First-principles data

When ordered BaCaSi0.5Ge0.5Se4 (Pm, No. 6) is calculated with HSE06 hybrid DFT, the calculated smallest direct gap is 2.714 eV.

We ran r2SCAN meta-GGA on YTaGe (yttrium tantalum germanide) (P4/nmm, No. 129) and found that its volume is 21.1 Å³/atom.

We ran GW (G₀W₀@HSE06) on Ga4BP5 (R3m, No. 160) and found that its calculated smallest direct gap is 1.743 eV.

When Co3PtSi4 (cobalt platinum silicide) (R3, No. 146) (using the Co3NiSi4 cell parameters) is calculated with HSE06 hybrid DFT, the density of states within about 0.2 eV of the Fermi level is 0.296 states/eV per atom.

We ran PET-MAD-S 1.6 (machine-learned potential) on GeSe2 (I-42d) (-3% biaxial strain in the (110) plane) and found that its volume is 27.2 Å³/atom.

We ran r2SCAN+SOC on ZrNbCGe (P-6m2, No. 187) and found that its energy of formation is -0.77 eV/atom.

When CuInTe2 (copper indium telluride) (I-42d, No. 122) (-1% [100] uniaxial strain) is calculated with r2SCAN meta-GGA (remark: without LO-TO splitting), the top optical phonon is 172 cm-1.

We ran DFT (PBEsol) on intermetallic Mg4LaZn (P4/mmm, No. 123) and found that its lowest optical phonon at the zone centre (negative if imaginary) is 69.47 cm⁻¹.

When Rh3Pt6Zn2Cd (C2/m) is calculated with r2SCAN meta-GGA, the energy of formation is -0.29 eV/atom.

We ran HSE06 hybrid DFT on MgLaScCd (F-43m) (+2% uniaxial strain along [100], other dimensions held) and found that its density of states within about 0.2 eV of the Fermi level is 0.856 states/eV per atom, its mean Fermi velocity is 3.105 10⁵ m/s, its energy relative to the unstrained cell is 3.237 meV/atom and its uniaxial stress, positive in tension is 1.887 GPa.

When SiSbTe3 (R-3, No. 148) is calculated with optB86b-vdW, the calculated band gap is 0.36 eV. As measured, it has a band gap of 0.6 eV (powder, optical absorption edge).

When La2Cr2O3S2 (I4/mmm) is calculated with LAK (remark: not the ground state), the net moment is 0.89 μB/atom.

When Ni5SiAs (P4/mmm) is calculated with HSE06 hybrid DFT, the density of states within about 0.2 eV of the Fermi level is 0.389 states/eV per atom.

We ran SevenNet-l3i5 (machine-learned potential) on Al2Ga3N4P (R3m, No. 160) and found that its energy of formation is -0.68 eV/atom.

When intermetallic NbIrPb (F-43m, No. 216) is calculated with DFT-LDA, the mean electron mass is 0.23 m_e.

We ran DFT (PBEsol) on Ba4AsTe2I (I4/mmm, No. 139) and found that its elastic Debye temperature is 172.5 K.

We ran r2SCAN meta-GGA on B2 VRu (Pm-3m) (+1% biaxial strain in the (110) plane) and found that its density of states within about 0.2 eV of the Fermi level is 1.562 states/eV per atom, its mean Fermi velocity is 3.095 10⁵ m/s, its energy relative to the unstrained cell is 3.227 meV/atom and its mean in-plane stress, positive in tension is 3.755 GPa.

We ran WC on ordered Sc0.25Ga0.5Al0.25N (Amm2, No. 38) (+0.75% [100] uniaxial strain) and found that its calculated band gap is 2.26 eV.

When intermetallic La2Au (P-3m1, No. 164) is calculated with SCAN, the density of states within about 0.2 eV of the Fermi level is 1.255 states/eV per atom.

We ran v2-sregTM on LaNbSi3 (P63/mmc) and found that its density of states within about 0.2 eV of the Fermi level is 0.478 states/eV per atom.

When intermetallic BaPdSn (P6_3/mmc, No. 194) is calculated with HSEsol+SOC, the volume is 29.6 Å³/atom.

We ran DFT (PBEsol) on SrRuSi3 (strontium ruthenium silicide) (I4mm, No. 107) and found that its energy of formation is -0.50 eV/atom.

When BaSnZnSb2 (Cmc21) (at 2 GPa) is calculated with PET-OMAD-S (machine-learned potential), the volume is 28.3 Å³/atom.

We ran DFT (PBEsol) on intermetallic BaCaMg (P4/nmm, No. 129) and found that its energy of formation is -0.04 eV/atom.